Computed values

Ba4IrO7 (P-1) / DFT-HSE06 / calculated direct band gap: 2.21 eV
NiCrO3(SeO4) (P2_1) / r2SCAN+U / calculated direct band gap: 2.41 eV
Li3Cu3Zn2Al6S14 (C222) / DFT-HSE06 / calculated direct band gap: 3.23 eV / theoretical density: 2.94 g/cc / formation energy ΔEcp relative to the most competing phases: 35 meV per atom
Sn(SeO3)2 (Pa-3) / DFT-HSE06 / calculated direct band gap: 4.89 eV / calculated SOC-corrected band gap: 4.82 eV
BeS2O7 (P-42_1m) / DFT-HSE06 / calculated direct band gap: 8.14 eV
Cd2PCl (Pna2_1) / DFT-HSE06 / calculated direct band gap: 2.09 eV / calculated SOC-corrected band gap: 2.06 eV
Cu2Ti3O8 (C2/m) / r2SCAN+U / calculated direct band gap: 2.18 eV
Mg3Al4O9 (P-1) / DFT-HSE06 / calculated direct band gap: 6.80 eV / theoretical density: 3.60 g/cc / formation energy ΔEcp relative to the most competing phases: 28 meV per atom
Mg9W12(OH)2S24Br16 (P3) / DFT-HSE06 / calculated direct band gap: 1.66 eV
Ca2ZrO3 (P6_3/mmc) / DFT-HSE06 / calculated direct band gap: 1.23 eV / calculated SOC-corrected band gap: 1.14 eV
CsLi2NbS4 (Ama2) / DFT-HSE06 / calculated direct band gap: 3.46 eV
Fe2C7O7S2 (Pnma) / DFT-HSE06 / calculated direct band gap: 3.60 eV
Lu2Te3 (R-3m) / HSE06+D3 / calculated direct band gap: 2.18 eV / calculated SOC-corrected band gap: 0.93 eV / theoretical density: 7.86 g/cc / formation energy ΔEcp relative to the most competing phases: 72 meV per atom [experiment: Lu2Te3 (orthorhombic, Fddd): density = 7.8 g/cm³ (298 K)]
LiBiMg7Sn3O16 (P1) / DFT-HSE06 / calculated direct band gap: 3.35 eV
BaSb2Te4 (Pnma) / DFT-HSE06 / calculated direct band gap: 0.78 eV / calculated SOC-corrected band gap: 0.42 eV
CuAl5TeS7 (P-3m1) / DFT-HSE06 / calculated direct band gap: 2.42 eV / calculated SOC-corrected band gap: 2.40 eV
SrNd2Co2ThO8 (P4/mmm) / DFT-HSE06 (remark: 4f levels left out) / calculated direct band gap: 3.19 eV
Sr2YPaO6 (P21/c) / DFT-HSE06 / calculated direct band gap: 5.58 eV
SmPtSb (F-43m) / DFT-HSE06 (remark: 4f levels left out) / calculated direct band gap: 0.89 eV
Rb4LiSc2CuP4 (I222) / DFT-HSE06 / calculated direct band gap: 1.65 eV / calculated SOC-corrected band gap: 1.58 eV
AgCu3TiTe4 (P-43m) / r2SCANh / calculated direct band gap: 1.74 eV / calculated SOC-corrected band gap: 1.68 eV / theoretical density: 6.15 g/cc
Ba6Cd2As2S5 (R-3m) / DFT-r2SCAN / calculated direct band gap: 1.07 eV
Ca2Sc2O5 (R-3m) / DFT-HSE06 / calculated direct band gap: 6.15 eV
MgHgO2 (R-3m) / DFT-HSE06 / calculated direct band gap: 3.68 eV / calculated SOC-corrected band gap: 3.10 eV
BaZrN2 (P4/nmm) / DFT-HSE06 / calculated direct band gap: 2.07 eV / calculated SOC-corrected band gap: 2.01 eV [experiment: smallest direct gap = 1.99 eV (298 K, diffuse reflectance), band gap = 1.97 eV (polycrystal, optical absorption edge)]
Ba3Sc2O5Cl2 (I4/mmm) / DFT-HSE06 / calculated direct band gap: 5.52 eV / calculated SOC-corrected band gap: 5.26 eV / theoretical density: 4.95 g/cc / formation energy ΔEcp relative to the most competing phases: -9 meV per atom
CrTiTaO6 (Pc) / r2SCAN+U / calculated direct band gap: 2.10 eV
KSbF5 (P1) / DFT-HSE06 / calculated direct band gap: 4.80 eV / calculated SOC-corrected band gap: 4.74 eV
SrLa2Y2Al2SiO12 (I4_1/acd) / DFT-HSE06 / calculated direct band gap: 5.06 eV / theoretical density: 5.01 g/cc / formation energy ΔEcp relative to the most competing phases: 41 meV per atom
K2ZrGe2O7 (C2/c) / DFT-HSE06 / calculated direct band gap: 6.02 eV
Cs3ErAs2 (Pccm) / DFT-HSE06 (remark: 4f levels left out) / calculated direct band gap: 1.17 eV / calculated SOC-corrected band gap: 1.16 eV
Cs2YCuP2 (P-4m2) / DFT-HSE06 / calculated direct band gap: 1.91 eV / calculated SOC-corrected band gap: 1.89 eV